Simulation summary

crystal  symmetry  case  measured  theory  remark  result
gallium sulfide (Ga2S3)  P-3c1  -  -  r²SCAN+rVV10, without spin-orbit coupling, at 300 K  -  electron density-of-states effective mass 0.43 m0; valence-band DOS effective mass 4.43 m0
rock salt CZr  Fm-3m  neutral vacancy on the C sublattice, C-rich conditions  -  r²SCAN  -  formation energy 1.25 eV
beryllium platinum selenide (Be15PtSe16)  C2/m  -  -  r²SCANh  -  density ρ 4.77 g/cm3
D019 Ir3W  -  -  volume = 14.35 Å³/atom (diffraction)  r²SCAN+rVV10  -  average volume per atom 14.3 A^3/atom
cobalt iron silicide (Co2FeSi)  Fm-3m  (1 1 0) surface plane  -  r²SCAN  -  H2O adsorption energy ΔE_ads in the molecular state from r2SCAN -0.52 eV
cadmium zirconium tin oxide (CdZrSn5O13)  C2/m  (1 0 0) surface plane  -  r²SCAN  -  γ_surf 1.31 J m⁻²
Fe-Ir-Be compound FeIr2Be  Fm-3m  -  -  r²SCAN  -  magnetic moment 1.03 μ_B/atom
cobalt ruthenium aluminum boride (Co15RuAl15B)  Pc  -  -  r²SCAN  -  maximum local magnetic moment 0.74 Bohr magnetons; μ_0M_s 0.00 T; magnitude of the spin polarisation of the Fermi-level density of states 0.00 %
CsThRu4Si2P2  P4/mmm  -  -  r²SCAN+rVV10  -  density ρ 7.35 g/cm3; atomization energy per atom 5.93 eV atom⁻¹; total density of states (TDOS) at E_F 0.296 per eV per atom
Ni(NO3)2·2H2O (1 1 -1) surface  P21/c  -  -  r²SCAN+U+rVV10  -  γ_surf 0.35 J m⁻²
zinc lead tin phosphide (Zn3PbSn2P6)  Fdd2  -  -  r²SCAN+rVV10  -  density ρ 5.03 g/cm3; atomization energy per atom 3.23 eV atom⁻¹
Rb4BP2  R-3m  -  -  HSE06  -  calculated band gap 0.00 eV
BaGaO6RaTa  F-43m  -  -  HSE06  -  calculated band gap 5.55 eV
iron ruthenium rhodium germanide (FeRuRhGe)  F-43m  (3 3 1) surface plane  -  r²SCAN  -  γ_surf 2.00 J m⁻²
CuPS  Pna21  -  -  r²SCAN  -  density ρ 4.09 g/cm3; ΔE vs. competing phases 46 meV/atom; atomization energy per atom 3.66 eV atom⁻¹
ordered Hg0.8Cd0.2S  P3m1  -  -  r²SCAN+rVV10  -  density ρ 7.00 g/cm3; ΔE vs. competing phases 36 meV/atom; atomization energy per atom 2.28 eV atom⁻¹
Li2O  P-31m  -  Li2O (Fm-3m): Young's modulus = 140 GPa (ceramic)  r²SCAN  -  modulus of rigidity 45 GPa; elastic modulus 108 GPa
Hf-Mo compound HfMo  Pm-3m  -  -  r²SCAN  -  modulus of rigidity 31 GPa; elastic modulus 87 GPa
Hg2In5K8Te16V  Cmm2  -  -  r²SCAN+rVV10  the magnetic order is undecided  magnetic moment 0.02 μ_B/atom
Ca3Mn2(CN2)5  C2/m  -  -  r²SCAN+rVV10  -  average volume per atom 12.9 A^3/atom
Cl2NTa  C2/m  -  -  r²SCAN+rVV10  -  modulus of rigidity 21 GPa; elastic modulus 51 GPa
cubic Gd2Ge2O7  -  -  -  HSE06  -  calculated min. direct gap 5.01 eV; calculated band gap including spin-orbit coupling 4.69 eV
lithium yttrium telluride (LiYTe5)  Cmcm  -  -  r²SCAN  -  E_f -0.82 eV atom⁻¹
NaMg8Hg22RuSe32  Cmm2  -  -  r²SCAN+rVV10  the magnetic order is undecided  maximum local magnetic moment 0.56 Bohr magnetons; μ_0M_s 0.01 T; E(lowest non-FM order) − E(FM) 3 meV per magnetic atom